Computed values

Crystal  Space group  Theory  Calculated electronic band gap [eV]  experimental value
orthorhombic BaS₃ (barium trisulfide)  P2₁2₁2  DFT-HSE06  1.99  BaS3 (P-421m): band gap 2.51 eV (nanostructure, diffuse reflectance)